- orthorhombic Cs$_{2}$O$_{2}$ (caesium peroxide) in #64: r²SCAN heat of formation -1.1 eV per atom [experimental value: Cs2O2 (Immm): formation enthalpy = -120.5 kcal/mol]
- trigonal Mg$_{2}$ZnP$_{2}$ in #164: r²SCAN heat of formation -0.6 eV per atom
- Eu2HIF2 in P3m1, trigonal: r²SCAN heat of formation -2.7 eV per atom
- Eu2AlSiO6 in P4/mmm: r²SCAN heat of formation -3.3 eV per atom
- monoclinic Pd$_{2}$PtS$_{6}$ in #14: r2SCAN+rVV10 heat of formation -0.3 eV per atom
- monoclinic KYSiSe$_{4}$ in #12: r2SCAN+rVV10 heat of formation -1.4 eV per atom
- monoclinic Si$_{2}$H$_{5}$O(OH) in #9: r2SCAN+D4 heat of formation -0.8 eV per atom
- orthorhombic CuNiCl$_{3}$ in #63: GGA-PBE heat of formation -0.5 eV per atom
- AgTiO$_{2}$F perovskite: r²SCAN heat of formation -2.4 eV per atom
- hexagonal TiWFe$_{2}$B$_{2}$ in #189: r²SCAN heat of formation -0.5 eV per atom
- tetragonal LiSr$_{2}$RhH$_{4}$ in #139: r²SCAN heat of formation -0.5 eV per atom
- trigonal Ca$_{2}$LuH$_{7}$ in #156: r2SCANh heat of formation -0.7 eV per atom
- HfRh2Be in Fm-3m: r²SCAN heat of formation -0.8 eV per atom
- triclinic TlV$_{2}$F$_{7}$ in #2: r2SCAN+rVV10 heat of formation -3.0 eV per atom
- Ba3CrO5 in I4/mcm: GGA-PBE heat of formation -2.5 eV per atom
- cubic Ba$_{2}$ZnTeO$_{6}$ in #225: r²SCAN heat of formation -2.2 eV per atom
- MgMnNi2 in Fm-3m, cubic: GGA-PBE heat of formation -0.1 eV per atom
- Mg2CdF6 in R-3: r2SCAN+rVV10 heat of formation -3.3 eV per atom
- rhombohedral CeSc$_{3}$Al$_{4}$ in #166: r²SCAN heat of formation -0.4 eV per atom
- orthorhombic CsCu(OH)$_{3}$ in #63: r2SCAN+rVV10 heat of formation -1.1 eV per atom
- orthorhombic CsRhPd$_{4}$As$_{3}$ in #63: r²SCAN heat of formation -0.4 eV per atom
- tetragonal TlAgSe in #129: r²SCAN heat of formation -0.3 eV per atom [experimental value: TlAgSe (Pnma): formation enthalpy = -74.3 kJ/mol (298 K, EMF)]
- Rh3IrBiSb3 in Pm: r²SCAN heat of formation -0.3 eV per atom
- orthorhombic KNa$_{2}$BiF$_{6}$ in #31: r2SCAN+rVV10 heat of formation -2.9 eV per atom